First-principles data

## InPO (C2/m)
r2SCAN+D3(BJ) results
volume: 19.1 Å³/atom

## Co2Fe3Sn3 (#47)
GGA-PBEsol results
density of states within about 0.2 eV of the Fermi level: 0.740 states/eV per atom
spin polarisation near the Fermi level: -12.78 %
largest spin moment on one atom: 2.721 μB

## LaFeO3 (Imma)
r²SCAN results
density of states within about 0.2 eV of the Fermi level: 0.173 states/eV per atom
spin polarisation near the Fermi level: -21.05 %
largest spin moment on one atom: 4.032 μB
lab value: LaFeO3 (Pnma): ordered moment 4 μB (for Fe, 290 K, neutron powder diffraction)

## Ni3Fe (#139)
OFR2 results
density of states within about 0.2 eV of the Fermi level: 0.943 states/eV per atom
mean Fermi velocity: 2.491 10⁵ m/s
spin polarisation near the Fermi level: -66.67 %
largest spin moment on one atom: 2.856 μB
lab value: Fe0.25Ni0.75 (Pm-3m): ordered moment 3.1 μB (single crystal, for Fe, 300 K, atomically ordered, neutron scattering)

## Fe2Co2In (#166)
r²SCAN results
formation energy: 0.01 eV/atom

## HfMn3Zn8 (#156)
rev-vdW-DF2 results
computed band gap: 0.00 eV

## Fe13Ge3 (#221), +1.5% biaxial strain in the (001) plane
PBEsol+DMFT results
largest lasting moment of a d shell in the paramagnet: 2.303 μB
largest instantaneous moment of a d shell: 2.569 μB

## Ag2ZnSiO4 (#7), +0.5% biaxial strain in the (010) plane
r²SCAN results
volume: 13.0 Å³/atom
lab value: unstrained Ag2ZnSiO4 (Pc): volume 12.98 Å³/atom (diffraction)

## YRuIr (#74)
MS-PBEl results
remark: doubtful: the average over energy may be far from the value at the Fermi level itself, and can even change the other way
density of states within about 0.2 eV of the Fermi level: 0.927 states/eV per atom

## AgAuI4 (#12)
PET-MAD-S 1.6+D3(BJ) (machine-learned potential) results
remark: without LO-TO splitting
highest zone-center phonon frequency: 188 cm-1

## Nb4TiC5 (#166)
r²SCAN results
volume: 11.0 Å³/atom

## ZrSn2S6 (#162)
MS2 results
computed band gap: 0.88 eV

## Cu2GaMnSe4 (#121)
MS-PBEl results
density of states within about 0.2 eV of the Fermi level: 0.333 states/eV per atom
spin polarisation near the Fermi level: 95.82 %
largest spin moment on one atom: 4.103 μB

## RuN3O3Br (#186)
rVV10 results
volume: 18.4 Å³/atom

## B2 RhIn, +1.5% uniaxial strain along [111], other dimensions held
MS-B86bl results
density of states within about 0.2 eV of the Fermi level: 0.612 states/eV per atom
mean Fermi velocity: 3.675 10⁵ m/s
energy relative to the unstrained cell: 2.761 meV/atom
uniaxial stress, positive in tension: 3.882 GPa

## Fe14CoIn (#65)
PET-OMat-S (machine-learned potential) results
shear modulus (Hill average): 70.13 GPa
Young's modulus (Hill average): 180.2 GPa
Poisson's ratio (Hill average): 0.285
longitudinal speed of sound in a polycrystal: 5.334 km/s
transverse speed of sound in a polycrystal: 2.924 km/s
elastic Debye temperature: 422.9 K

## Sr2AgHgBi2 (#156)
HSE results
computed band gap: 0.00 eV

## CuNbO3 (#12), +1.5% uniaxial strain along [001]
GGA-PBEsol results
volume: 13.8 Å³/atom
lab value: unstrained CuNbO3 (C2/m): volume 13.54 Å³/atom (diffraction)

## Cs2CdPH (P21/m)
PET-OMat-S (machine-learned potential) results
bulk modulus: 14 GPa

## YInPb2O7 (#74), on the lattice of YInRu2O7
GW (G0W0 from HSE06) results
computed band gap: 2.69 eV

## NpSi2 (neptunium disilicide) (#15)
GGA-PBEsol results
lattice constant a: 5.487 Å
lattice constant b: 5.481 Å
lattice constant c: 7.520 Å
density: 9.216 g/cm³
mean distance to the nearest neighbour: 2.502 Å
β of the conventional cell: 110.9 °
lab value: NpSi2 (I41/amd): density 9.027 g/cm³ (X-ray)

## RuCuAl4 (#12), +3% uniaxial strain along [100]
DFT-LDA results
density of states within about 0.2 eV of the Fermi level: 0.250 states/eV per atom

## Si (elemental silicon) (#96)
AM05 results
onset of strong absorption (10 per μm): 1.660 eV
reflectance at 589 nm: 61.65 %
refractive index at 589 nm: 7.127
extinction coefficient at 589 nm: 2.878
refractive index at 193 nm: 0.649
extinction coefficient at 193 nm: 2.732
lab value: Si (Fd-3m): refractive index 3.5 (typical value)

## C10H6Br2N4 (P-1)
HSE06+D3 results
computed band gap: 2.39 eV